DFT results

ordered GaP0.4As0.6 (Cm) | PBEsol | calculated band gap: 0.93 eV; vs lab value: GaP0.4As0.6 (alloy, F-43m): band gap = 1.91 eV (300 K)
NbWTe4 (Pmn21), freestanding sheet, 1 layer | PBE+D3(BJ) | calculated band gap: 0.00 eV
(100)-oriented TaMnSi4 surface (C2/m), 3.9 Å film | PBEsol | calculated band gap: 0.00 eV
BN (P-6m2), sheet, 3 layers | LDA | calculated band gap: 4.31 eV; vs lab value: BN (P-6m2): optical gap = 6.1 eV (film, 1 layer, 10 K, deep-UV reflectance and photoluminescence)
In2SSe2 (Cm), freestanding sheet, 2 layers | LDA | calculated band gap: 0.61 eV
germanium diiodide (R-3m), freestanding sheet, 2 layers | PBE0@PBE | calculated band gap: 3.41 eV; vs lab value: bulk GeI2 (P-3m1): band gap = 2.59 eV (optical measurement)
manganese phosphide, (001) surface slab, about 9 Å thick, with Sb for the outermost P | RPBE | calculated band gap: 0.00 eV
(110)-oriented TaRuNiAl surface (P4mm), 10.7 Å film | PBEsol | calculated band gap: 0.00 eV